N2SiZn (R3m) by GGA-PBE → lattice parameter along the a axis 3.083 Å, c-axis lattice parameter 15.67 Å, density ρ 4.690 g/cc, mean NN distance 1.789 Å
Pb2Si3 (Cm) by GGA-PBEsol → density ρ 6.102 g/cc, mean NN distance 2.498 Å, lattice parameter along the a axis 21.99 Å, unit cell dimension b 4.241 Å, c-axis lattice parameter 6.043 Å, lattice angle β of the conventional cell 105.6 degrees
In2AlGaO6 (R3) by GLLB-SC → m_e* 0.28 mₑ
MgBrI (P3m1), +1.6% uniaxial strain along [11-20] by PBE+D3(BJ) → avg. transverse strain ε_T -0.393 %
Zr3N4 (I-43d) by GGA-PBEsol → ΔE_f -1.4 eV/atom
SrPtIn2 (Cmcm), +3% shear strain between [001] and [100] by GGA-PBE → mean density of states in a window of roughly ±0.2 eV centred on E_F 0.440 states/eV per atom, strain energy E_s 3.498 meV atom⁻¹, shear stress 1.478 GPa
OSn, two-dimensional (2D) nanosheet, constrained to the CdO lattice by SCAN → theoretical E_g^dir 2.626 eV
HfO2PbS (P4/mmm), at 5 GPa by rev-vdW-DF2 → hole effective mass m_h* harmonically averaged over directions 0.280 mₑ
hcp Al by PET-OMat-S (machine-learned potential) → atomic volume 17 Å³/atom; vs measured: Al (Fm-3m): volume = 16.41 Å³/atom (diffraction)
Mn2SiTeO7 (Cm), -1.6% biaxial strain in the (001) plane by WC → maximum site-projected spin moment 3.589 μ_B
S7SeSn4 (Cm), +2% [001] uniaxial strain by PET-OMat-S+D3(BJ) (machine-learned potential) → strain energy E_s 2.884 meV atom⁻¹, σ (uniaxial, tension positive) 2.014 GPa
BiLi2NbO6 (R3), ordering with R3 symmetry, 23% of pairs unlike by HSE (remark: doubtful: it includes the strain energy of another functional's geometry) → relative energy taking the R3 atomic ordering with 46% unlike-species pairs as zero 96.95 meV atom⁻¹